First-principles data

formula  symmetry  case  method  remark  result  observed
Sc3MgRu2  P4/mmm, #123  -  DFT (PBEsol)  -  cell volume per atom 18.4 Å^3/atom  -
RaSr3Ti4O12  P4/mmm, #123  -  r2SCANh  -  computed energy gap 3.06 eV  -
Zn3MnSe4  P-43m, #215  -  HSE06, on the structure from r2SCAN+rVV10  -  electronic contribution to the dielectric constant 5.87  -
(CH3NH3)2ZnBr4  Cmce  -  HSE06+D3  -  computed smallest direct band-gap energy E_g,dir 3.97 eV; ρ 2.70 g/cc; formation energy with respect to competing phases 59 meV atom⁻¹  -
Sc2N  R-3m, #166  -  anisotropic Eliashberg theory in r2SCAN  -  anisotropic Eliashberg Tc with the r2SCAN functional (incl. SOC correction, if any) 0.6 K  -
chalcopyrite CuBSe2  I-42d, #122  gap: HSE06, wavelength: 589, thickness: 500  an independent-particle absorption spectrum (r2SCAN+rVV10, shifted to HSE06's gap)  -  computed absorption onset relative to the band gap 0.71 eV; RI at 589 nm 3.07; Δn(589 nm) 0.020  -
ZrGe2O6  Pbcn, #60  -  r2SCAN meta-GGA  -  shear modulus 119 GPa; elastic modulus 304 GPa  -
Ta3Te4  P63/m, #176  -  r2SCAN+rVV10, from the Fermi surface  -  mean plasma energy ħω_p 1.93 eV  -
TiTa2Mo  F-43m, #216  -  r2SCAN meta-GGA  with spin-orbit coupling  formation energy with respect to competing phases 131 meV atom⁻¹  -
orthorhombic barium orthosilicate  -  -  r2SCAN meta-GGA  -  formation energy per atom -3.27 eV atom⁻¹  formation enthalpy -2272.3 kJ/mol (orthorhombic, 298 K)
Sc5SiTe5  C2/m, #12  -  r2SCAN meta-GGA  -  bulk elastic modulus 58 GPa  -
Ti2Sn  P63/mmc, #194  -  r2SCAN+rVV10  the magnetic order is undecided  magnetic moment 0.01 μ_B/atom  -
cubic zirconium nitride  -  -  DFT (PBEsol)  -  bulk elastic modulus 270 GPa  bulk modulus 216 GPa (single crystal, from measured single-crystal elastic constants)
calcite-type titanium borate  -  -  r2SCAN meta-GGA  -  cell volume per atom 9.4 Å^3/atom  volume 9.42 Å³/atom (diffraction)
FeSi-type cobalt monosilicide(201)  -  without spin polarization  r2SCAN meta-GGA  -  surface energy per unit area 2.25 J/m^2  -
MgHf3N4  Pm-3m, #221  -  Eliashberg theory (on r2SCAN's linear response, with PBEsol's spin-orbit correction)  -  r2SCAN λ⟨ω²⟩ with spin-orbit correction where applied 925 meV²; Allen-Dynes logarithmic average frequency ω_ln (r2SCAN, any SOC correction included) 28.0 meV  -
Ra3ZnO4  R-3c, #167  -  r2SCAN meta-GGA  -  bulk elastic modulus 70 GPa  -
NiAs-type scandium monotelluride  -  -  PBEsol, from the Fermi surface  -  mean plasma energy ħω_p 3.20 eV  -
Mn2VGe  Fm-3m, #225  -  r2SCAN meta-GGA  -  formation energy per atom -0.25 eV atom⁻¹  -
MoGeSi  P4/nmm, #129  -  r2SCAN meta-GGA  -  shear modulus 141 GPa; elastic modulus 337 GPa  -
MgGaAlS4  I-4, #82  -  HSE06 hybrid DFT  -  computed smallest direct band-gap energy E_g,dir 4.26 eV  -
B-type samarium oxide  -  -  HSE06 hybrid DFT  4f levels left out  computed smallest direct band-gap energy E_g,dir 5.41 eV; computed band-gap energy (incl. SOC) 5.24 eV  Sm2O3 (B-form, C2/m): optical gap 5.04 eV (film, 298 K, UV absorption edge)
Y3BCl3  I4132, #214  -  r2SCAN meta-GGA  -  width of the photon-energy interval showing hyperbolic behaviour 0.00 eV; CIE 1976 a,b chroma 4; CIELAB lightness 51; CIELAB red–green component 0.00; yellowness (b*) 4.5; minimum plasma energy over polarizations 1.99 eV  -
Na2ZnIn3(31-2)  Cm, #8  -  r2SCAN meta-GGA  -  surface energy per unit area 0.49 J/m^2  -